Calculated properties

Calculations on α-Hg$_{3}$K$_{2}$S$_{8}$Sn$_{2}$ with r2SCAN+rVV10 yield a cell length a of 19.596 Å, a b of 9.959 Å and a lattice parameter c of 8.320 Å. In experiments on it, a = 19.563, b = 9.853, c = 8.467 Å (single crystal, single-crystal X-ray diffraction, on the paper's own axes).
Calculations on the yttrium molybdenum oxide Y$_{2}$Mo$_{4}$O$_{15}$ in P2$_{1}$/c, #14 with LAK yield a cell length a of 6.898 Å, a b of 9.621 Å, a lattice parameter c of 10.606 Å and a β angle of 105.46 °. Measurements on Y2Mo4O15 (P21/c) find a = 6.811, b = 9.583, c = 10.512 Å (monoclinic, single crystal, 293 K, single-crystal X-ray diffraction, on the paper's own axes).